First-principles data

| formula | symmetry | system | observed | functional | remark | result |
|---|---|---|---|---|---|---|
| BaYb2CuO5 | Pnma | - | - | r2SCAN+U, corrected for spin-orbit coupling | - | formation energy -2.9 eV atom⁻¹ |
| NaBa4Sb3O12 | #229 | at the r2SCAN+D4 geometry | - | DFT (r2SCAN) | of the electrons alone, at long wavelengths | refraction index 2.00; birefringence 0.000 |
| lead sesquioxide | #14 | - | volume 15.28 Å³/atom (diffraction) | DFT (r2SCAN) | - | volume 16 A^3/atom |
| NaCl-type lanthanum monosulfide | - | - | formation enthalpy -455 kJ/mol (298 K, thermochemical tables) | PBE+D3 | - | formation energy -2.3 eV atom⁻¹ |